Simulation summary

According to r2SCAN, SrPd4Zn2Al in R-3m has a hyperbolic bandwidth of 0.00 eV and an interband ε2 averaged over 800–2500 nm of 31.

According to r2SCAN, ScZr2NiCu2Al3 in Amm2 has an unscreened intraband plasma energy of 3.03 eV, an unscreened plasma energy (minimum over polarisation directions) of 2.64 eV, a lowest plasmon excitation energy of 15.73 eV, an αs (opaque sample) of 44 %, a daylight transmittance of a 10 nm film of 24 % and a hyperbolic bandwidth of 0.00 eV.

At the r²SCAN+rVV10 level, GeBr2 (germanium dibromide) in Cmce, orthorhombic shows an average electron effective mass of 0.40 mₑ.

At the r2SCAN level, SrAgZn2 in R3m, rhombohedral shows a Re(ε) at 633 nm of -7.9 and an Im(ε) at 633 nm of 7.6.

At the r²SCAN+rVV10 level, C2H6ClN5 in P212121, orthorhombic shows a V/N of 9.7 Å³/atom. Measurements on C2H6ClN5 (P212121) find a volume of 11.10 Å³/atom (233 K, diffraction).

According to r2SCAN, OsGe2 (osmium digermanide) in C2/m, monoclinic has a stiffness matrix element C44 of 123 GPa, a stiffness matrix element C55 of 130 GPa, a stiffness matrix element C66 of 112 GPa, a stiffness matrix element C15 of -0.4 GPa, a stiffness matrix element C25 of 15.7 GPa and a stiffness matrix element C35 of -4.3 GPa.

According to r2SCAN, Ru2VIn in P4/mmm, tetragonal has a volume-normalised absorption cross-section of a small spherical particle in water over 400–700 nm of 6.8 μm²/μm³ and a volume-normalised absorption cross-section of a small spherical particle in water over 700–1350 nm of 2.5 μm²/μm³.

According to r2SCAN, MnNi2Zn2 in C2/m, monoclinic has a L* of 78, an a* (CIELAB colour) of 0.00, a b* of 1 and a chroma C* of 1.

At the r²SCAN + SOC level, C11H17Br2InN4OS in P-1, triclinic shows a spin-splitting energy ΔE (VB) of 0.00 meV, a valence-band spin-splitting constant of 0.00 eV Å, a conduction-electron spin splitting of 0.00 meV and a spin-splitting coefficient α for conduction electrons of 0.00 eV Å.

According to r²SCAN+U, Li2CdMoF8 in C2/m, monoclinic has an effective mass of electrons at an angle of 3° to the normal of the (100) plane of 24 mₑ and an electron effective mass along b of 25 mₑ.

According to r2SCAN, Y3Ni2PdAl3 in P-62m has an intraband plasma frequency of 4.11 eV, an RMS Fermi velocity of 4.04 ×10⁵ m/s, a product of electrical resistivity ρ and carrier mean free path λ of 12.8 ×10⁻¹⁶ Ω m², a minimum plasma energy ħω_p of 3.36 eV, a plasma frequency along the direction where it is highest of 5.30 eV and an electrical resistivity times electron mean free path (ρ·λ) for transport along the best axis of 8.13 ×10⁻¹⁶ Ω m².

At the r²SCAN+rVV10 level, KPrTe4 in P4/nbm, tetragonal shows a bulk modulus B0 of 29 GPa.

According to r2SCAN, CaSn4 in Imma, orthorhombic has an unscreened intraband plasma energy of 5.68 eV, an unscreened plasma energy (minimum over polarisation directions) of 3.93 eV, a lowest plasmon excitation energy of 13.12 eV, a quasi-static Q_LSPR (−ε1/ε2) at 633 nm of 0.91, an αs (opaque sample) of 22 % and a daylight transmittance of a 10 nm film of 16 %.

At the r²SCAN+U level, AgCoF5 in C2/m shows a ΔE to next VB (same spin) of 0.45 eV.

According to r2SCAN, Sr5Ag2Au in I4/mcm, tetragonal has a Sr 4d PDOS at EF (states/eV/Sr atom) of 0.60, an Ag 4d PDOS at EF (states/eV/Ag atom) of 0.025 and an Au 5d PDOS at EF (states/eV/Au atom) of 0.045.

At the HSE06 level, KAgVBr6 in C2 shows a computed band gap Eg of 1.08 eV.

At the r2SCAN level, Mn6Co5Ga in Cmmm, orthorhombic shows a n(Ga 4p) per atom summed over filled states of 2.9 and an occupied Ga 4p band center relative to the Fermi level of -3.40 eV.

According to r²SCAN+rVV10, Ba2SrThTe7 in Imm2 has a band center ε_5s − E_VBM of occupied Te states of -10.33 eV, a n(Te 5p) per atom summed over filled states of 4.7 and a band center ε_5p − E_VBM of occupied Te states of -1.92 eV.

At the HSE06 level, BaCO3 (barium carbonate) in C2/m, monoclinic shows a computed band gap Eg of 6.03 eV.

According to r²SCAN+rVV10, C12H6N4 in P21/c, monoclinic has a n(C 2p) per atom summed over filled states of 2.7, a band center ε_2p − E_VBM of occupied C states of -4.68 eV, a n(H 1s) per atom summed over filled states of 0.7, a band center ε_1s − E_VBM of occupied H states of -5.47 eV, a n(N 2p) per atom summed over filled states of 3.5 and a band center ε_2p − E_VBM of occupied N states of -2.86 eV.

At the r2SCAN level, Ir2CuZn3 in Cmmm, orthorhombic shows an E_f of -0.22 eV per atom.

At the r2SCAN level, LaPd5Sb2 in Immm, orthorhombic shows a lanthanum electric field gradient (Vzz) of 7.69 ×10²¹ V/m², an asymmetry parameter of the electric field gradient at La of 0.72, a La quadrupolar coupling constant CQ (absolute value) of 38.3 MHz, a highest La NQR frequency of 7.75 MHz, an antimony electric field gradient (Vzz) of -12.0 ×10²¹ V/m² and an asymmetry parameter of the electric field gradient at Sb of 0.85.

According to r2SCAN, Cu5Si (pentacopper silicide) in P-62m, hexagonal has a silicon electric field gradient (Vzz) of -0.71 ×10²¹ V/m² and an asymmetry parameter of the electric field gradient at Si of 0.00.

According to r2SCAN, U2Ti3Si4 in P21/c, monoclinic has a stiffness matrix element C11 of 195 GPa, a stiffness matrix element C12 of 41.2 GPa, a stiffness matrix element C13 of 59.5 GPa, a stiffness matrix element C22 of 180 GPa, a stiffness matrix element C23 of 56.5 GPa and a stiffness matrix element C33 of 250 GPa.